First-principles data

CdZn (space group P-6m2, No. 187); PET-OMAD-S (machine-learned potential) (remark: doubtful: it relaxed to a cell whose proportions differ from the given one's by over 8%); lowest zone-center optical phonon frequency (negative if imaginary): 89.64 1/cm
B3 silver monochloride; PBEsol; formation enthalpy: -0.51 eV atom⁻¹ [lab value: AgCl (Fm-3m): formation enthalpy = -127.07 kJ/mol (298.15 K)]
ScTaS2 (space group P-3m1), +4.5% biaxial strain in the (11-20) plane; PBE; strain perpendicular to the (11-20) plane: -3.146 %
SnSi₂Ge₃ (space group I-4m2, No. 119); HSE06; calculated minimum direct band gap: 0.782 eV
Ag₂CuSn (space group Pmn2₁, No. 31), ε_biax = -3.6% in the (001) plane; PET-MAD-S 1.6 (machine-learned potential); volume per atom: 17.0 Å^3/atom
AuCuGa₂O₄ (space group P-6m2, No. 187), at 9 gigapascals; PET-OMat-S (machine-learned potential); volume per atom: 11.3 Å^3/atom
MnBi (manganese bismuthide) (space group P6₃/mmc, No. 194), ↑↓↑↓ spin stacking of (10-10) planes; PBE; magnetization M: 0.00 μB/atom [lab value: MnBi (NiAs type, low-temperature phase, P63/mmc): saturation moment per atom = 1.92 μB]
CaZnO₂ (space group P3m1, No. 156), ε_biax = +2% in the (0001) plane; PBE0@PBE; calculated minimum direct band gap: 4.599 eV
YScInN₃ (space group Imm2, No. 44); AM05; electron effective mass m*: 0.38 mₑ
cubic perovskite strontium hafnium oxide; PET-OMat-S (machine-learned potential); Voigt–Reuss–Hill shear modulus: 97.83 GPa; E_VRH: 244.3 GPa; elastic stiffness c11: 336.0 GPa; elastic stiffness c12: 75.24 GPa; elastic stiffness c44: 80.62 GPa; isotropic Poisson ratio (VRH): 0.249 [lab value: SrHfO3 (Pnma): Young's modulus = 219.8 GPa (polycrystal); SrHfO3 (orthorhombic perovskite, Pnma): shear modulus = 87.9 GPa (ceramic, 298 K, 91% dense, ultrasonic pulse-echo)]
rhombohedral Sb (space group R-3m), +2% biaxial strain in the (0001) plane; PBE; lowest zone-center optical phonon frequency (negative if imaginary): 92.21 1/cm
MnCoNiAl (space group P4mm, No. 99); SevenNet-l3i5 (machine-learned potential); formation enthalpy: -0.35 eV atom⁻¹
Si₃P₄ (space group P6₃/m, No. 176), at 1 gigapascals; MACE-MPA-0+D3(BJ) (machine-learned potential); volume per atom: 20.2 Å^3/atom
Al2AsSb (space group R3m); LDA; elastic stiffness c13: 34.62 GPa; elastic stiffness c33: 125.0 GPa; elastic stiffness c44: 29.93 GPa
C (carbon) (space group Fmmm, No. 69), [010]–[001] shear strain: +1.5%; GFN1-xTB (tight binding); elastic strain energy: -0.004 meV/atom; tangential stress: -0.010 GPa
Hg₂PI (space group P3m1, No. 156); PBEsol; formation enthalpy: 0.03 eV atom⁻¹
SrPbSn₂O₆ (space group I-42m, No. 121), [001] axis strained uniaxially by -1%; SCAN; calculated minimum direct band gap: 2.161 eV
Hf₂Rh (space group I4/mcm, No. 140), +2% biaxial strain parallel to (100), zero out-of-plane strain; LDA; D(E) averaged from about 0.2 eV below to about 0.2 eV above EF: 1.105 states/eV per atom
CoNi₃Si₄ (space group Pm, No. 6), ε_biax = +3% in the (010) plane; PBE; largest Ni–ligand distance in the first coordination shell: 2.790 angstrom; strain perpendicular to the (010) plane: -4.771 %
InGa₅P₂As₄ (space group Pm, No. 6); PBE; volume per atom: 23.8 Å^3/atom
Cu₆SnPb (space group Pmm2, No. 25); PBEsol; D(E) averaged from about 0.2 eV below to about 0.2 eV above EF: 0.273 states/eV per atom
NbIr (space group Pmma); SCAN; D(E) averaged from about 0.2 eV below to about 0.2 eV above EF: 0.876 states/eV per atom; avg. Fermi velocity vF: 4.336 10⁵ m/s
Na4MoWO8 (space group F-43m), +1.2% uniaxial strain along [110]; PBEsol; hole conductivity effective mass (directional harmonic mean): 4.692 mₑ; elastic strain energy: 0.357 meV/atom; σ_uniaxial (tensile > 0): 0.873 GPa
Mn₃Ga (space group Pm-3n, No. 223); PET-OMat-S (machine-learned potential); lowest zone-center optical phonon frequency (negative if imaginary): 119.6 1/cm
HfZrC₂ (space group P4/mmm, No. 123); PBEsol; volume per atom: 12.5 Å^3/atom
EuPtCd (space group Pnma, No. 62); PBE+U; formation enthalpy: -0.70 eV atom⁻¹
beta-silver bismuth diselenide, [0001] axis strained uniaxially by +1.5%; PBE; average lateral strain: -0.478 %
Y₂Re₄SiGeC₂ (space group Amm2, No. 38); SevenNet-0 (machine-learned potential); volume per atom: 16.0 Å^3/atom
ZrTa2WN4 (space group Cmmm), at 3 GPa; PBE; length of lattice vector a: 6.224 angstrom; cell parameter along the b axis: 8.849 angstrom; lattice parameter c: 3.148 angstrom; ρ: 13.27 g/cm3; mean nearest-neighbour distance: 2.196 angstrom; ⟨dNN⟩ (W site, 6-fold coordination): 2.180 angstrom
tetragonal lead(II) titanate (space group P4mm, No. 99), ε_biax = -2.4% in the (100) plane; PBE; elastic strain energy: 6.551 meV/atom; ⟨σ∥⟩ (tension positive): -2.976 GPa
Sc₂InGaO₆ (space group R3, No. 146), [11-20] axis strained uniaxially by +2.4%; PBEsol; volume per atom: 11.5 Å^3/atom
VCrCl₆, two-dimensional crystal, uniaxial strain εyy = -0.5%, y in-plane and ⊥ shortest lattice vector; r2SCAN; valence band maximum below the vacuum level: 6.59 eV